Formula  Symmetry  System  Method  Result  measured
hexagonal BaSe3V  P63/mmc  -  DFT-PBE  volume 25.5 Å^3/atom  volume 24.87 Å³/atom (diffraction)
monoclinic Al2In2OS5(100) slab  C2  4.5-Å-thick slab  DFT-r2SCAN  electron affinity 4.92 eV  -
triclinic Ge3N4O2Si  P1  neutral germanium vacancy (site 1 of 3), supercell of 30 atoms  DFT-PBEsol  mean outward displacement of first-shell atoms from the defect site 0.059 Å; maximum displacement of a host atom from its unrelaxed position 0.214 Å  -
CdZnSSe  P3m1  -  PET-OMat-S (machine-learned potential)  volume 24.8 Å^3/atom  -